Computed values

| Crystal | Space group | Method | Result | observed |
|---|---|---|---|---|
| CeB2O4Cl | P-1 | r2SCAN+U | elastic constant (C44) 20.0 GPa; elastic constant (C55) 16.6 GPa; elastic constant (C66) 49.4 GPa; elastic constant (C14) 3.6 GPa; elastic constant (C15) -0.6 GPa; elastic constant (C16) 6.1 GPa | - |
| Y3Cu2Al | P4/mmm | r2SCAN | electrons per atom (filled shells, Y 4d) 2.2; band centre from the Fermi level (filled shells, Y 4d) -1.98 eV; electrons per atom (filled shells, Cu 3d) 9.7; band centre from the Fermi level (filled shells, Cu 3d) -3.16 eV; electrons per atom (filled shells, Al 3p) 2.3; band centre from the Fermi level (filled shells, Al 3p) -1.99 eV | - |
| ScMnRu | Imma | r2SCAN | field gradient Vzz (Sc) -0.60 ×10²¹ V/m²; field gradient's asymmetry (Sc) 0.27; quadrupole coupling size (Sc) 3.21 MHz; highest NQR line (Sc) 0.682 MHz; field gradient Vzz (Mn) -5.37 ×10²¹ V/m²; field gradient's asymmetry (Mn) 0.54 | - |
| Sr3NiRhO6 | R-3c | r2SCAN+U shifted to the HSE06 gap | onset of direct absorption at 10 per μm 1.55 eV; efficiency of an ideal solar cell 0.5 μm thick by direct absorption 23.8 % | - |
| K4MnSc3Te8 | R-3m | r2SCAN+rVV10 | energy of formation -1.3 eV/atom | - |
| PdPt3As | Cmcm | r2SCAN | field gradient Vzz (As) -3.52 ×10²¹ V/m²; field gradient's asymmetry (As) 0.44; quadrupole coupling size (As) 26.5 MHz; highest NQR line (As) 13.7 MHz | - |
| C6H6N2O2S | P2_1/c | r2SCAN+rVV10 | volume 10 Å³/atom | volume 10.78 Å³/atom (293 K, diffraction) |
| Li2CdZrSe4 | P2/m | r2SCAN | energy of formation -1.3 eV/atom | - |